First-principles data

At the PBE0@PBE level, GaAlB2N4 in Pmm2 shows a calculated E_g (direct) of 4.962 eV.
At the PBEsol level, PbFCl-type SrFCl (-1.2% (001) biaxial strain) shows a frequency of the lowest Γ-point optical mode (negative values denote imaginary frequencies) of 105.0 cm-1, an average high-frequency dielectric constant of 3.007, a n_avg (long-wavelength limit, mean over directions) of 1.734 and a refractive index difference n_e − n_o of -0.021. As measured, unstrained SrFCl (tetragonal, P4/nmm) has a refractive index of 1.627 (at 589 nm, along c). As measured, unstrained SrFCl (P4/nmm) has an electronic permittivity of 2.645 (along c).
According to RPBE, SrCaNb2O6 in P4/mmm (remark: doubtful: it includes the strain energy of another functional's geometry) has a formation energy per atom of -2.58 eV atom⁻¹.
At the r²SCAN level, IrFe7O12 in C2/m shows a maximum local spin moment of 4.080 μ_B.